Within vdW-DF3-opt2, A15 trimolybdenum silicide is found to have a cell volume per atom of 14.6 Å3/atom. As measured, Mo3Si (Pm-3n) has a volume of 14.64 Å³/atom (diffraction). CsCdAuS2 (space group Cmme) was studied in BLYP, where its cell volume per atom equals 33.4 Å3/atom. In experiments on it, the volume is 27.93 Å³/atom (diffraction). Within DFT-r2SCAN, half-Heusler MnNiSb is found to have a spin magnetic moment of Mn of 3.88 Bohr magnetons and a spin magnetic moment of Ni of 0.18 Bohr magnetons. As measured, it has an ordered moment of 3.79 μB (for Mn, at 15 K, by polarised neutron scattering) and an ordered moment of 0.19 μB (for Ni, at 15 K, by polarised neutron scattering). Li2SO4·H2O (space group P21, monoclinic) (using the r²SCAN-relaxed structure) was studied in r2SCAN0, where its computed band gap equals 8.81 eV.